hybrid DFT (HSE06) run on CuAu-ordered CuAlSe2 finished: calculated minimum vertical gap between the valence and conduction bands = 1.95 eV; vs measured: CuAlSe2 (I-42d): band gap = 2.67 eV (295 K)
DFT (r2SCAN) run on Zr2TaC3 in Immm finished: ρ_calc = 8.97 g/cc, E_hull (compound itself excluded from the hull) = 10 meV/atom, atomization energy per atom = 7.96 eV/atom, total density of states (TDOS) at EF = 0.22 per eV per atom
DFT (r2SCAN) run on La6Nd4Ir23 in C2/m finished: average volume per atom = 18.8 Å^3/atom
DFT (r2SCAN) run on Pt8Sb in I4/mmm finished: net magnetization = 0.00 μ_B/atom
DFT (r2SCAN) run on KZr2TiN4 in R-3m finished: average volume per atom = 12.9 Å^3/atom
DFT (r2SCAN) run on Ca2CuO3 in Immm finished: energy advantage of parallel spin alignment over the best alternative arrangement = -84 meV per magnetic atom
DFT (r2SCAN) run on NaSr6O6(O2) in Cm finished: formation enthalpy = -2.52 eV/atom
DFT (r2SCAN) run on TcSi24O47 in P1 finished: average volume per atom = 12.8 Å^3/atom
DFT (r2SCAN) run on (021)-oriented Sc3Ni7B2 surface in Cmmm, spin-unpolarized finished: surface formation energy = 2.04 J/m^2
r2SCAN+rVV10 run on Rb3BiO3 in P213 finished: net magnetization = 0.00 μ_B/atom
r2SCAN+rVV10 run on EuMg3(BF4)8 in C2/m finished: shear elastic modulus = 20 GPa, Young's modulus = 49 GPa
r2SCAN+rVV10 run on Th13O14Te12 in I4/mmm, face: (1 1 14) finished: percentage of total facet area from the {1 1 14} form in the equilibrium morphology = 24 %
HSEsol run on CuIn23Sb8S48 in Pm finished: average volume per atom = 22.7 Å^3/atom
DFT (r2SCAN) run on MgMo3Te4 in P-1, neutral Te vacancy defect finished: change in total supercell magnetisation on introducing a vacancy = 0.00 μB
DFT (r2SCAN) run on ThFeGaH2 in P63/mmc finished: average volume per atom = 13.2 Å^3/atom
DFT (r2SCAN) run on CrBO3 in R-3c finished: largest local moment = 2.44 μB, spontaneous magnetization = 0.00 T, energy advantage of parallel spin alignment over the best alternative arrangement = -3 meV per magnetic atom
DFT (r2SCAN) run on Hf3TeO8 in P21/c finished: average volume per atom = 12.4 Å^3/atom
DFT (r2SCAN) run on Si40C39 in I-4 finished: bulk modulus B0 = 219 GPa
SCAN run on Sr6HfO8 in Fm-3m finished: ρ_calc = 5.37 g/cc
DFT (r2SCAN) run on (111)-oriented IrSn3 surface in Cmce finished: E_vac − EF = 4.30 eV
r2SCAN+U run on Mn2TiO6 in P42/mnm, element: O finished: surface V_O formation energy = -0.11 eV
r2SCAN+rVV10 run on Bi4SeS2 in R-3m finished: net magnetization = 0.00 μ_B/atom
HSE06+D3 run on SrIn2Se4 in R-3m finished: average volume per atom = 29.4 Å^3/atom
r2SCAN+rVV10 run on (010)-oriented BaRhPdBi2 surface in P21/m finished: E_vac − EF = 3.74 eV
r2SCAN+rVV10 run on (001)-oriented Cd2Al4Cr3Te12 surface in C2/m finished: E_vac − EF = 4.58 eV
DFT (r2SCAN) run on W4ReSi10 in I4/mmm finished: ρ_calc = 9.98 g/cc, E_hull (compound itself excluded from the hull) = 38 meV/atom, atomization energy per atom = 6.03 eV/atom, total density of states (TDOS) at EF = 0.19 per eV per atom
DFT (r2SCAN) run on Al in Pm finished: formation enthalpy = 0.06 eV/atom
DFT (r2SCAN) run on LuCo4B4 in P42/n (remark: the magnetic order is undecided) finished: net magnetization = 0.00 μ_B/atom
an estimate of Ce³⁺'s light (r2SCAN+U ΔSCF and a learned potential's force constants) run on LuCuO2 in R-3m finished: estimated ΔE_Stokes(Ce³⁺) = 0.36 eV, estimated FWHM of each of the two Ce³⁺ emission bands at 300 K = 248 meV
the study of a defect (r2SCAN, along one configuration coordinate) run on Ba3PtZrSe3S3 in Cc, K on Ba's site finished: room-temperature spectral width of the acceptor emission = 0.36 eV, Huang–Rhys parameter S of the defect center = 19.0
r2SCAN+rVV10 run on Rb2HgF4 in Cmce finished: average volume per atom = 20.0 Å^3/atom
DFT (r2SCAN) run on BaThP2 in R-3m, (10-14) surface finished: E_vac − E_VBM = 3.70 eV